Simulation summary

Within rev-vdW-DF2, orthorhombic Sn₂SbS₂Br₃ (Cmc2₁) is found to have a mean electron effective mass of 0.34 electron masses.
Within DFT-PBEsol, trigonal Ru₄Ir₃ (P3m1) (uniaxially strained by +1.5% along [11-20]) is found to have a lattice constant a of 2.709 Å, a lattice constant c of 30.02 Å, a density of 16.91 g/cm³, a mean distance to the nearest neighbour of 2.631 Å, a shortest distance from Ir to its first shell of neighbours of 2.637 Å and a longest distance from Ir to its first shell of neighbours of 2.748 Å.
cubic YTiO₃ (Pm-3m) was studied in PET-OMat-S (machine-learned potential), where its lowest optical phonon at the zone centre (negative if imaginary) equals -136.0 cm⁻¹.
rhombohedral Mo₂N (R-3m) was studied in DFT-PBE, where its volume equals 12 Å³ per atom. As measured, Mo2N (I41/amd) has a volume of 11.76 Å³/atom (diffraction).
tetragonal KLaCr₂O₆ (P4/mmm) (P = 4 GPa) was studied in DFT-r2SCAN, where its density of states within about 0.2 eV of the Fermi level equals 0.357 states/eV per atom, its spin polarisation near the Fermi level equals 100 % and its largest spin moment on one atom equals 1.631 μB.
Within DFT-PBEsol, cubic Sr₂CuTeO₆ (Fm-3m) (remark: doubtful: a missing or small moment may come from starting with too little spin, or none) is found to have a density of states within about 0.2 eV of the Fermi level of 0.322 states/eV per atom.
Within PBE+U, tetragonal Cs₂Rb₄Co₂O₅ (P4₂/mnm) is found to have a lattice constant a of 7.071 Å and a lattice constant c of 12.34 Å.
Within GFN1-xTB (tight binding), corundum-type Ga₂O₃ (uniaxially strained by +2% along [0001]) is found to have an energy relative to the unstrained cell of 2.295 meV/atom and a uniaxial stress, positive in tension of 3.542 GPa.
Within DFT-PBEsol, rhombohedral CdFeOS (R3m) (uniaxially strained by -1% along [0001]) is found to have a lattice constant a of 3.299 Å, a lattice constant c of 17.74 Å, a density of 6.446 g/cm³, a mean distance to the nearest neighbour of 2.302 Å, a shortest distance from Fe to its first shell of neighbours of 2.241 Å and a longest distance from Fe to its first shell of neighbours of 2.368 Å.
Within revTPSS, monoclinic Al₂AsN (Cm) (+0.5% biaxial strain parallel to (010)) is found to have a density of states within about 0.2 eV of the Fermi level of 0.041 states/eV per atom.
Within WC, gamma-TiAl (P4/mmm) is found to have a volume of 16 Å³ per atom.
triclinic SrV₂P₄O₁₄ (P-1) was studied in PBE+U, where its volume equals 13 Å³ per atom.
orthorhombic HfSn₃O₈ (Cmmm) was studied in DFT-r2SCAN, where its density equals 8.447 g/cm³, its mean distance to the nearest neighbour equals 2.183 Å, its lattice constant a equals 7.242 Å, its lattice constant b equals 10.14 Å, its lattice constant c equals 3.548 Å and its mean distance from the Sn site to its 8 nearest neighbours equals 2.197 Å.
cubic MgAg₂In (Fm-3m) was studied in DFT-PBEsol, where its density of states within about 0.2 eV of the Fermi level equals 0.205 states/eV per atom, its mean Fermi velocity equals 14.12 10⁵ m/s, its Drude plasma energy (mean over directions) equals 7.624 eV and its resistivity times mean free path, ρλ (mean over directions) equals 11.91 10⁻¹⁶ Ω m².
trigonal Pb₃SSe₂ (P-3m1) was studied in DFT-PBEsol, where its shear modulus (Hill average) equals 31.09 GPa, its Young's modulus (Hill average) equals 78.68 GPa, its elastic constant C11 equals 95.40 GPa, its elastic constant C12 equals 28.78 GPa and its elastic constant C13 equals 43.56 GPa.
rhombohedral AgInTe₂ (R3m) (-2.4% biaxial strain parallel to (11-20)) was studied in DFT-r2SCAN, where its density of states within about 0.2 eV of the Fermi level equals 0.386 states/eV per atom and its mean Fermi velocity equals 6.618 10⁵ m/s.